DFT results

Crystal & Space group & Case & experimental value & Theory & Remark & ω_max(Γ) [cm^-1] \\
\hline
Y2ScInN4 & R3m & under biaxial strain of -4.5% in the (0001) plane & - & PBEsol & without LO-TO splitting & 638 \\
alpha-CsCl & Pm-3m & under biaxial strain of +0.5% in the (111) plane & CsCl (Pm-3m): highest zone-centre phonon = 101 cm⁻¹ (film, far-infrared transmission) & PBEsol & without LO-TO splitting & 95 \\
Ca2TiPbO6 & Fm-3m & - & - & PBEsol & without LO-TO splitting & 835 \\
Au3AsS3 & R3c & - & - & PBEsol & without LO-TO splitting & 366 \\
HgZnS2 & P6_3mc & - & - & LDA & without LO-TO splitting & 345 \\
HfSiZr2O8 & I-42m & - & - & MACE-MPA-0 (machine-learned potential) & without LO-TO splitting & 765 \\
Cd4Sb6ICl & C2 & - & - & PET-OMat-S (machine-learned potential) & without LO-TO splitting & 176 \\
CuCl & P4/nmm & - & CuCl (F-43m): highest zone-centre phonon = 173 cm⁻¹ (single crystal, 80 K, Raman) & PET-MAD-S 1.6+D3(BJ) (machine-learned potential) & without LO-TO splitting & 258 \\